At the rigid-ion Morse (force field) level, TiSi3O8 in R3m (-4.5% [1-100] uniaxial strain, lateral dimensions fixed) shows an elastic strain energy of 0.547 meV/atom and a uniaxial normal stress (compression negative) of -2.211 GPa. At the MACE-MPA-0 (machine-learned potential) level, Pb2AlTaO6 in P4/mmm shows a volume per atom of 12.7 Å³ per atom. At the SCAN level, dicobalt silicide in P6_3/mmc (at a pressure of 6 GPa) shows an electronic density of states near the Fermi level (within about 0.2 eV) of 0.682 states/eV per atom. At the DFT-PBEsol level, GaSi2 in P-3m1 shows a ρ_calc of 4.494 g cm⁻³, a nearest-neighbor distance averaged over all atoms of 2.725 Å, an a of 2.726 Å, a c-axis lattice parameter of 7.230 Å and a Si-site bond length averaged over the 12 nearest neighbours of 2.783 Å. According to SevenNet-l3i5 (machine-learned potential), Pb2TiSnO6 in P4/mmm has a G_VRH of 78.85 GPa, a polycrystalline Young's modulus (Hill) of 201.9 GPa, a C11 of 261.6 GPa, a C12 of 93.13 GPa, a C13 of 98.62 GPa and a C33 of 274.6 GPa. At the SCAN level, ordered Mg0.5Zn0.5O in R-3m shows a calculated lowest direct band-gap energy E_dir of 3.347 eV. In experiments on Mg0.5Zn0.5O (alloy, P63mc), the band gap is 4.5 eV (film). According to SCAN, the hafnium titanium niobium nitride HfTiNbN3 in Imm2 has an electronic density of states near the Fermi level (within about 0.2 eV) of 0.338 states/eV per atom. According to MACE-MPA-0 (machine-learned potential), Ge2N2O in Imm2 has a bulk modulus K of 75 GPa. According to PET-OMat-S (machine-learned potential), Sn2GePb in I212121 (remark: without LO-TO splitting) has an ω_max(Γ) of 191 cm-1. At the rSCAN level, K2PdC2 in P-3m1 (on the lattice of Rb2PdC2) shows an effective mass of electrons of 0.39 mₑ. According to DFT-PBEsol, the Ag-In-Pb compound AgInPb2 in P-6m2 has an electronic density of states near the Fermi level (within about 0.2 eV) of 0.430 states/eV per atom. At the DFT-r2SCAN level, PbSi2N4 in I-42d shows an effective mass of electrons of 0.30 mₑ. According to DFT-PBE, BaSrTiSnO6 in I-4 has a calculated lowest direct band-gap energy E_dir of 3.085 eV. According to LAK, HfZr4NbN6 in Cm (+3% biaxial strain in the (001) plane) has an electronic density of states near the Fermi level (within about 0.4 eV) of 0.360 states/eV per atom. According to DFT-r2SCAN, the cesium chromium oxide Cs2Cr4O9 in P4_2/m has a total magnetic moment per atom of 0.53 μ_B/atom. At the PET-OMat-S (machine-learned potential) level, the cesium thallium nickel fluoride Cs2TlNiF6 in Fm-3m shows a polycrystalline longitudinal sound velocity of 3.655 km s⁻¹, a polycrystalline transverse sound velocity of 1.972 km s⁻¹ and a Debye temperature (elastic) of 248.7 K. According to revPBE+D3(BJ), HgZnSTe in R3m (remark: without LO-TO splitting) has an ω_max(Γ) of 297 cm-1. At the DFT-PBE level, the indium gallium aluminum nitride In3Ga2AlN6 in Cm (uniaxially strained by -0.5% along [001]) shows a d_max from N to its first coordination shell of 2.236 Å. According to DFT-PBEsol, GeSi2O6 in C2 has a smallest first-neighbour distance of oxygen of 1.623 Å and a d_max from O to its first coordination shell of 1.743 Å. According to AM05, InSbO2S2 in Cmmm has a calculated band gap of 0.00 eV. At the EAM (force field) level, the Fe-Co-Au compound FeCoAu in Pmm2 shows a bulk modulus K of 158 GPa. According to DFT-PBE, the titanium hafnium molybdenum carbide Ti2HfMoC4 in P2/m has a smallest first-neighbour distance of molybdenum of 2.203 Å and a d_max from Mo to its first coordination shell of 2.209 Å. According to r2SCAN+D3(BJ), CaFCl in P4/nmm (+0.75% equibiaxial strain in (001)) has an effective mass of electrons of 0.64 mₑ. According to PBE+D3(BJ), 1T-tantalum disulfide (uniaxially strained by +1% along [1-100]) has a lowest q = 0 optical phonon frequency ν_opt (minus sign if imaginary) of 224.8 cm-1.